Computed values

| crystal | symmetry | system | functional | remark | result | experiment |
|---|---|---|---|---|---|---|
| VZr2S4Se2 | - | two-dimensional structure | LDA | - | magnetic moment per atom 0.12 μB per atom | - |
| Ti3ZrO8 | P2/m | (100) plane strained biaxially by -3% | GFN1-xTB (tight binding) | doubtful | m_e* 1.57 m_0 | - |
| vaterite CaCO3 (Ama2 model) | - | - | PBE | - | average volume per atom 12.8 Å^3/atom | volume 12.51 Å³/atom (293 K, diffraction) |
| VTaO2Se2 | Cmmm | - | r2SCAN | - | DOS within ~0.4 eV of E_F 0.422 states/eV per atom; maximum site-projected spin moment 1.842 Bohr magnetons | - |
| HfTi2CN2 | P-3m1 | in the unit cell of Ti2VCN2 | MS2 | - | computed band gap E_g 0.00 eV | - |
| GeSi5N8 | Pm | (010) plane strained biaxially by +0.8% | LDA | - | harmonic mean of the directional hole effective masses 1.118 m_0; strain energy 2.180 meV per atom; direction-averaged in-plane stress σ_ip (positive for tension) 4.282 GPa | - |
| GeSiO4 | P21 | +2% uniaxial strain along [100] | PBE | - | cell length a 5.181 Å; lattice constant b 5.115 Å; unit-cell edge length c 7.133 Å; D_calc 2.894 g/cm³; mean nearest-neighbour (NN) spacing 1.673 Å; minimum first-shell coordination distance d_min of O 1.624 Å | - |
| Al2Ga2N3As | P3m1 | - | SCAN | doubtful: the average over energy may be far from the value at the Fermi level itself, and can even change the other way | DOS within ~0.2 eV of E_F 0.099 states/eV per atom | - |
| In3Al3N5P | P3m1 | +1.6% biaxial strain in the (0001) plane | PBEsol | - | DOS within ~0.4 eV of E_F 0.125 states/eV per atom; direction-averaged in-plane stress σ_ip (positive for tension) 1.768 GPa | - |
| Si2GeO6 | C2 | - | B3LYP | - | computed smallest direct gap 7.235 eV | - |
| Al3InO6 | Cm | +2.4% biaxial (010) strain at constant perpendicular cell length | TPSS | - | computed smallest direct gap 3.325 eV | - |
| thortveitite-type Cd2As2O7 | - | - | HSE06 | - | computed band gap E_g 3.59 eV | - |
| wurtzite GaAs | P63mc | - | LDA | without LO-TO splitting | highest Γ-point phonon frequency 274 cm^-1 | GaAs (P63mc): highest zone-centre phonon 267 cm⁻¹ (nanostructure, Raman scattering at room temperature) |
| BiGaIr2 | P-6m2 | - | PBEsol | - | DOS within ~0.2 eV of E_F 0.427 states/eV per atom; avg. Fermi velocity v_F 6.428 10⁵ m/s | - |
| FeCo2Pd | P4mm | - | TPSS | - | DOS within ~0.2 eV of E_F 0.825 states/eV per atom; avg. Fermi velocity v_F 3.496 10⁵ m/s; spin polarisation in the vicinity of the Fermi level -61.90 %; maximum site-projected spin moment 2.828 Bohr magnetons | - |
| Al4GaInSb6 | P3m1 | (0001) plane strained biaxially by +1.6% | RPBE | doubtful: the gap is so narrow that the bands may be crossed or inverted | computed band gap E_g 0.14 eV | - |
| NbSnSe2Te2 | P3m1 | - | PBE+D3(BJ) | - | computed band gap E_g 0.00 eV | - |
| La2YAlO6 | R-3 | - | PBEsol | doubtful: it includes the strain energy of another functional's geometry | ΔH_f -3.50 eV/atom | - |
| ScCu2 | I4/mmm | - | PBEsol | - | average volume per atom 14.4 Å^3/atom | - |
| HfF2Br2 | Cmmm | - | PBE+D3(BJ) | - | cell length a 4.132 Å; lattice constant b 16.54 Å; unit-cell edge length c 4.129 Å; D_calc 4.429 g/cm³; mean nearest-neighbour (NN) spacing 2.241 Å | - |
| Sn8CuAg | C222 | - | PET-MAD-S 1.6 (machine-learned potential) | - | average volume per atom 24.9 Å^3/atom | - |
| PtPdNi2 | C2/m | - | PBEsol | - | magnetic moment per atom 0.50 μB per atom | - |
| MoW | Ama2 | (010) plane strained biaxially by +0.8% | PBEsol | - | average volume per atom 15.9 Å^3/atom | - |
| Sn6MgZnO8 | - | sheet, +2% biaxial strain in its plane | HSE06 | doubtful | E_vac − E_CBM 1.91 eV | - |
| PbSrTi2O6 | P-6m2 | - | r2SCAN | - | computed smallest direct gap 2.090 eV | - |
| TiZrPb2O6 | Pmm2 | (010) plane strained biaxially by +0.5% | PBEsol | - | computed smallest direct gap 2.349 eV | - |
| GeSi7 | P-4m2 | (001) plane strained biaxially by -3% | r2SCAN | - | harmonic mean of the directional hole effective masses 0.202 m_0; strain energy 22.07 meV per atom; direction-averaged in-plane stress σ_ip (positive for tension) -5.974 GPa | - |
| PbSi4Ge5 | I-4m2 | (001) plane strained biaxially by +2% | revTPSS | - | DOS within ~0.2 eV of E_F 0.051 states/eV per atom | - |
| Nb3W2 | Fmmm | - | PBEsol | - | incompressibility 230 GPa | - |
| Cr2Nb4Rb2O13 | C2/m | - | r2SCAN | - | maximum site-projected spin moment 3.650 Bohr magnetons | - |
| NiNa2O2 | I4/mmm | - | AM05 | - | m_e* 2.40 m_0 | - |
| In7AlAs8 | Pmm2 | +1.5% biaxial strain in the (001) plane | PBEsol | - | strain energy 2.589 meV per atom; direction-averaged in-plane stress σ_ip (positive for tension) 1.010 GPa | - |